Simulation summary

We ran PBEsol on Ag2Li2OI2 (#139) and found that its hole conductivity effective mass (directional harmonic mean) is 0.628 m₀. We ran SevenNet-0 (machine-learned potential) on Y2InGaO6 (P-6m2) (-1% biaxial strain in the (10-10) plane) and found that its atomic volume is 13.6 Å³ per atom. We ran PBE+U on Sb2Fe4O9 (#9) and found that its magnetic moment is 1.07 Bohr magnetons per atom. We ran MACE-MPA-0 (machine-learned potential) on ZrSiC2 (#186) and found that its incompressibility is 147 GPa. When ordered PTe0.5Se0.5 (#166) is calculated with PBE, the N(E) within ~0.2 eV of EF is 0.469 states/eV per atom. We ran PBE on CaLa4HgSe8 (#82) and found that its a-axis length is 8.991 Å, its unit-cell parameter c is 9.301 Å, its ρ_calc is 6.308 g cm⁻³ and its average distance from each atom to its closest neighbor is 2.954 Å. We ran r²SCAN on Fe (#139) and found that its N(E) within ~0.4 eV of EF is 1.075 states/eV per atom and its highest spin moment of any atom is 2.538 Bohr magnetons. When Fe (γ (fcc), Fm-3m) is measured, the ordered moment is 0.7 μB (for Fe, approximate, metastable γ-Fe at low temperature). When B2 YZn (#221) (at 6 GPa) is calculated with PBE, the atomic volume is 21.0 Å³ per atom. As measured, YZn (Pm-3m) at ambient pressure has a volume of 22.56 Å³/atom (diffraction). We ran PBEsol on InGaAlP3 (P3m1) and found that its electron effective mass m* is 0.13 m₀. We ran PBE+D3(BJ) on TiMoTe4 (#11) (+3% biaxial strain in the (001) plane, other dimensions held) and found that its N(E) within ~0.4 eV of EF is 0.480 states/eV per atom, its energy relative to the unstrained structure is 17.64 meV per atom and its average of the two in-plane principal stresses (tension taken as positive) is 3.749 GPa. When WMoSe2Te2 (#156) (+4.5% shear strain between [11-20] and [0001]) is calculated with SevenNet-0+D3(BJ) (machine-learned potential), the energy relative to the unstrained structure is 1.526 meV per atom and the τ is 0.495 GPa. When Ru2RhPt (#156) (-3.6% uniaxial strain along [1-100], other dimensions held) is calculated with revTPSS (remark: doubtful: the k-mesh, or the interpolation on it, may be too coarse), the N(E) within ~0.2 eV of EF is 1.122 states/eV per atom. We ran PBE on Er2Mn2Ge3 (Cmcm) and found that its a-axis length is 4.084 Å, its unit-cell parameter b is 17.71 Å and its unit-cell parameter c is 7.054 Å. We ran PBEsol on Nb4CN3 (#65) (+3% shear strain between [001] and [100]) and found that its N(E) within ~0.2 eV of EF is 0.399 states/eV per atom. We ran PBEsol on Hf3TiS8 (I-42m) (remark: doubtful) and found that its electron effective mass m* is 3.08 m₀. We ran optB88-vdW on ReMo3S8 (#44) and found that its atomic volume is 18.4 Å³ per atom.